orthorhombic Ba3SrSi8 (No. 65), biaxial ε_∥ = +1.6%, (001) plane by GGA-PBEsol => cell parameter a 8.461 angstrom, lattice constant b 9.971 angstrom, lattice parameter c 6.929 angstrom, density 4.115 g/cm³, average distance from each atom to its closest neighbor 2.705 angstrom, shortest Sr–X distance (X in the first shell) 3.341 angstrom
cubic MgSc2O4 (No. 227) by PW91 => volume per atom 12.2 Å3/atom
rhombohedral germanium monosulfide (No. 160) by SCAN => volume per atom 20.4 Å3/atom; vs experiment: GeS (Pnma): volume 20.54 Å³/atom (diffraction)
alpha-germanium by GGA-PBE (remark: without LO-TO splitting) => top zone-centre optical mode 274 1/cm; vs experiment: highest zone-centre phonon 301 cm⁻¹ (diamond type, Raman scattering)
orthorhombic HfTaTi2O8 (No. 65) by HSE03 => total magnetic moment per atom 0.08 μB per atom
orthorhombic Zr2NTe (No. 25) by GGA-PBE => volume per atom 18.3 Å3/atom
tetragonal Pb2SnNbO6 (No. 123) by SevenNet-0 (machine-learned potential) => formation energy from the elements -1.68 eV per atom
Ga2TeSe (P-6m2), P-6m2 order with 30% unlike pairs by PBE+D3(BJ) => cell parameter a 3.934 angstrom, lattice parameter c 16.28 angstrom, density 5.266 g/cm³, average distance from each atom to its closest neighbor 2.511 angstrom
monoclinic InAlNSb (No. 8) by DFT-LDA => volume per atom 19.3 Å3/atom
alpha-lithia, biaxial ε_∥ = -1.6%, (111) plane by r²SCAN => strain energy E_s 2.924 meV/atom, direction-averaged in-plane stress σ_ip (positive for tension) -3.476 GPa
trigonal Ti3GeO8 (No. 156), biaxial ε_∥ = +2%, (11-20) plane by GGA-PBEsol => volume per atom 23.9 Å3/atom
monoclinic Pb3Ti2SnO9 (No. 6), uniaxial strain ∥ [010]: -0.8% by GGA-PBE => cell parameter a 6.273 angstrom, lattice constant b 3.832 angstrom, lattice parameter c 9.175 angstrom, density 7.420 g/cm³, average distance from each atom to its closest neighbor 2.025 angstrom, shortest Pb–X distance (X in the first shell) 2.458 angstrom